Formula, Symmetry, Case, Method, Remark, Result, experimental value
scheelite-type silver pertechnetate, "I41/a, #88", -, G₀W₀@r2SCAN (with r2SCAN's spin-orbit coupling added), -, computed lowest direct energy gap at the G0W0 level including spin–orbit interaction 3.13 eV; lowest direct bandgap relative to the fundamental bandgap (one-shot GW with spin-orbit interaction) 0.15 eV, -
calcium oxide, -, -, "r2SCAN, of the electrons alone, at long wavelengths", -, linear birefringence 0.000; refractive index (RI) 1.877, "refractive index 1.838 (cubic, at 589 nm, 298 K)"
Bi2Ca, "C2/m, #12", -, "r2SCAN+rVV10, from the optical spectrum", -, intraband plasma frequency 4.64 eV, -
In5Zn, "I4/mcm, #140", -, r2SCAN, -, magnetic moment 0.00 μB per atom, -
BMoW, "Fmmm, #69", (113) slab, r2SCAN, -, surface energy γ 3.20 J m-2, -
O3PtSr, "Pm-3m, #221", -, r2SCAN, -, ΔEf -1.49 eV/atom, -
sodium orthoplumbate, "P-1, #2", -, r2SCAN, -, shear modulus 23 GPa; Young modulus 59 GPa, -
ordered MgTe0.5Se0.5, "R3m, #160", -, phonons at Γ and the response to a field (r2SCAN), -, DC dielectric constant specified in the AMSET settings 7.2; effective polar optical phonon energy ħω_po 38 meV, -
Ca2AsI, R-3m, -, Boltzmann equation in r2SCAN, -, "r2SCAN BTE coherent share of κ_lat at 300 K 3.35 %; lattice thermal conductivity anisotropy ratio κ_max/κ_min at 300 K (BTE, r2SCAN) 1.97; lowest principal lattice thermal conductivity at 300 K from the phonon Boltzmann equation with r2SCAN force constants 1.30 W/(m K); average relative linewidth ⟨Γ/ω⟩ at 300 K from the r2SCAN phonon Boltzmann equation 2.14 %; κl,avg (300 K, phonon BTE, r2SCAN) 2.15 W/(m K)", -
HfO4Sn, "Cmmm, #65", -, r2SCAN+U, -, "r2SCAN+U BTE 4ph share of heat-carrying phonon scattering at T = 300 K 3.6 %; Δκ_lat/κ_lat on full isotopic enrichment of every element (r2SCAN+U, 300 K) 1.9 %", -
S2TeY4, "R-3m, #166", -, "r2SCAN+rVV10, for the best-conducting or the mean polarisation", above a zero of ε1 at 2.75 eV that is too damped to count, lowest plasmon resonance energy (max-conductivity or avg. polarization) 16.07 eV, -
InSbSe, "P21/m, #11", -, r2SCAN+rVV10, -, computed band gap Eg of an isolated single layer 2.12 eV, -
dolomite-type SrSn(BO3)2, R-3, -, r2SCAN, -, mass density 4.51 g/cm³; formation energy with respect to competing phases -17 meV/atom; cohesive energy of the solid 6.07 eV/atom, -
AlSi2Y2, "Immm, #71", -, r2SCAN, -, mean atomic volume 20.4 A^3/atom, volume 20.17 Å³/atom (diffraction)
Ga4Sb2SnTe, "I-42m, #121", -, r2SCAN, -, ΔEf -0.21 eV/atom, -
Ga4Te3, "Pnnm, #58", -, "strained cells' levels (r2SCAN, without spin-orbit coupling)", -, hole deformation potential Ξh 3.7 eV, -
wolframite-type scandium tantalate, -, "temperature: 300, mass of: Ta, mass: 92.9", "Boltzmann equation in r2SCAN, with Ta's mass set to 92.9", -, "orientation-averaged phonon thermal conductivity at 300 K from the Boltzmann transport equation using r²SCAN and a modified mass for one element 10.42 W/(m K); lattice thermal conductivity along the most conductive direction at 300 K (BTE, r2SCAN, atomic mass of one element changed) 12.81 W/(m K); lowest directional κL at 300 K (r2SCAN, phonon BTE, mass of one element altered) 7.73 W/(m K); lattice thermal conductivity anisotropy κ_max/κ_min at 300 K with one element's mass changed (BTE, r2SCAN) 1.66; isotopically pure average lattice thermal conductivity at 300 K (r2SCAN, BTE, one element's mass changed) 10.42 W/(m K); mean relative phonon linewidth at 300 K (BTE, r2SCAN, one element's mass changed) 1.56 %", -
zincochromite (zinc chromite), -, -, r2SCAN, -, magnetic moment 0.00 μB per atom, -
Ge2Pd, "Pnnm, #58", -, "r2SCAN+rVV10, for the best-conducting or the mean polarisation", above a zero of ε1 at 1.82 eV that is too damped to count, lowest plasmon resonance energy (max-conductivity or avg. polarization) 16.76 eV, -
HfW7, "P4/mmm, #123", (112) slab, r2SCAN, -, surface energy γ 3.26 J m-2, -
silicon monotelluride, "R3m, #160", temperature: 300, r2SCAN+rVV10, without scattering by electrons, "highest principal lattice thermal conductivity (LTC) at 300 K from an r2SCAN phonon BTE calculation 7.33 W/(m K); r2SCAN-BTE orientationally averaged lattice thermal conductivity at 300 K in the isotopically pure limit 6.85 W/(m K); κph,a (300 K, r2SCAN BTE) 7.33 W/(m K); component of the lattice thermal conductivity tensor along b at 300 K (DFT-r2SCAN, BTE) 7.33 W/(m K); lattice thermal conductivity κL in the c direction at 300 K from the phonon BTE with the r2SCAN functional 5.42 W/(m K)", -
Cd2S4Si, "I-4, #82", carriers: both, "a model fitted to full electron-phonon transport (PBEsol, on bands fitted to HSE06's)", -, "highest direction-averaged electron power factor (PF), modelled by a fit to full matrix elements 3.9 μW/(cm K²)", -
As2BaO8Zr, "C2/m, #12", (201) slab, r2SCAN+rVV10, -, ionization potential (IP) 6.82 eV, -
Bi4CaO9, "P2/c, #13", -, HSE06, -, computed lowest direct bandgap 2.37 eV, -
Ag2SSnTe2, "Cmc21, #36", -, r2SCAN+rVV10, -, mean atomic volume 29.6 A^3/atom, -
stannite copper zinc germanium sulfide, -, -, ensemble Monte Carlo (on r2SCAN's valleys corrected by HSE06), -, "drop in electron drift velocity from its peak to its value at twice the peak field 13 %; electron vd,max 1.16 10⁷ cm/s; field E at which electron vd reaches 90% of v_max 20 kV/cm; Monte Carlo electron mobility along the field 840 cm² V⁻¹ s⁻¹; mean electron energy ⟨E⟩ (F = 100 kV/cm) 0.255 eV; transient electron drift velocity averaged over the initial 50 nm at 100 kV/cm 1.39 10⁷ cm/s", -
BiMnVO5, P-1, -, r2SCAN+U, -, frequency of the lowest Γ-point optical mode 61 cm⁻¹, -
Na4Mn5O12, C2/c, -, r2SCAN, -, shear modulus 47 GPa; Young modulus 124 GPa, -
I2Lu2Si, "R-3m, #166", -, r2SCAN+D4, -, ΔEf -1.24 eV/atom, -
Mg2CdZnS4, Pmn21, -, r2SCAN+rVV10, -, ΔEf -1.26 eV/atom, -
Ni4ScSi2, "P42/mnm, #136", -, r2SCAN, -, mean atomic volume 12.5 A^3/atom, -
Nb3As, P42/n, (130) surface, r2SCAN, -, surface energy γ 2.01 J m-2, -